Computed values

Formula	Space group	Case	Theory	Magnetization M [Bohr magnetons per atom]	observed
AgCrO2	P2/m	-	rSCAN	0.00	-
FeCoNi	P2/m	-1.6% uniaxial strain along [001]	WC	1.62	unstrained Fe0.333Co0.333Ni0.333 (alloy, Fm-3m): saturation moment per atom = 1.702 μB (5 K, SQUID magnetometry)
Li6Mn2GeF18	P321	-	DFT-r2SCAN	0.22	-
FeLiMn2O6	R3	-	DFT-HSE06	0.10	-
inverse spinel Ga2NiO4	Imma	-	DFT-r2SCAN	0.00	-
SnReS2Se2	P3m1	-	revPBE	0.15	-
Fe5Co3Pt2	P4/mmm	-	MS2	2.06	-
Bi2FeO6Ru	R3	ε_biax = +1% in the (0001) plane	DFT-r2SCAN	0.49	-